{"compound": "Li6BN3", "space_group": "P63/m", "method": "HSE06", "calculated direct band gap [eV]": 4.36}
{"compound": "CsYZn3Se5 (cesium yttrium zinc selenide)", "space_group": "R3m", "method": "r2SCAN+rVV10", "V/N [Å3/atom]": 26.1}
{"compound": "Pb4TlSbO6", "space_group": "Cmm2", "method": "r2SCAN+rVV10", "ρ_calc [g cm⁻³]": 8.84, "crystal binding energy relative to isolated atoms [eV atom⁻¹]": 4.13}
{"compound": "Li3NbO4 (lithium niobium oxide)", "space_group": "P-3m1", "measured": "Li3NbO4 (C2/m): volume = 9.39 Å³/atom (20 K, diffraction)", "method": "PBEsol", "V/N [Å3/atom]": 11.8}
{"compound": "Cd2AuGaO4 (cadmium gold gallium oxide)", "space_group": "P-3m1", "method": "PBE", "highest magnetic moment on any atom [μB]": 0.09, "volume magnetization μ0M [T]": 0.02, "modulus of the electron spin polarization P(EF) [%]": 25}
{"compound": "FeVO3 (iron vanadium oxide)", "space_group": "R-3", "system": "double counting: following, kelvin: 600", "method": "PBEsol+DMFT at 600 K", "magnetic-ion contribution to the states at the poorer edge of the DMFT gap (0 if there is no gap or a wide band sets it) [%]": 75}
{"compound": "KAgSe (potassium silver selenide)", "space_group": "P4/nmm", "method": "HSE06", "calculated band gap Eg [eV]": 1.43}
{"compound": "UTiO5 (uranium titanium oxide)", "space_group": "P2_1", "method": "r2SCAN+rVV10", "ρ_calc [g cm⁻³]": 6.54, "crystal binding energy relative to isolated atoms [eV atom⁻¹]": 6.79}
{"compound": "tetragonal SiS2", "space_group": "I-42d", "method": "r2SCANh", "magnetic moment [μB per atom]": 0.00}
{"compound": "SrTcRhSi2 (strontium technetium rhodium silicide)", "space_group": "P4/nmm", "method": "a learned potential, harmonic, on a structure that the potential relaxed and DFT didn't", "lowest zone-center optical phonon frequency (MLIP, imaginary shown as negative) [1/cm]": 93, "highest zone-centre mode wavenumber from an ML force field neglecting LO/TO splitting [1/cm]": 386, "lowest phonon frequency at cell-doubling wavevectors from a machine-learning potential (negative if imaginary) [1/cm]": 52, "wavenumber of the largest imaginary mode from a machine-learned force field (written as negative, 0 if absent) [1/cm]": 0, "MLIP maximum phonon frequency [1/cm]": 386, "average phonon frequency from a machine-learning interatomic potential [1/cm]": 218}
{"compound": "NiCrBO4", "space_group": "Pnma", "method": "r2SCAN", "remark": "the magnetic order is undecided", "magnetic moment [μB per atom]": 0.00}
{"compound": "BiLu2O3F3", "space_group": "Cm", "method": "HSE06", "formation enthalpy [eV atom⁻¹]": -3.19}
{"compound": "Y4NiPt3", "space_group": "Pmm2", "system": "no spin", "method": "r2SCAN", "shear elastic modulus [GPa]": 29, "Young modulus [GPa]": 80}
{"compound": "Y3BiThSe5", "space_group": "Cmmm", "method": "HSE06", "calculated band gap Eg [eV]": 0.25}
{"compound": "BaPtGe (barium platinum germanide)", "space_group": "P2_13", "method": "r2SCAN", "formation enthalpy [eV atom⁻¹]": -1.02}
{"compound": "Sr2ScIrO6", "space_group": "P21/c", "method": "r2SCAN", "ρ_calc [g cm⁻³]": 6.64, "energy relative to competing phases [meV per atom]": -55, "crystal binding energy relative to isolated atoms [eV atom⁻¹]": 5.82, "electronic DOS g(EF) [per eV per atom]": 0.29}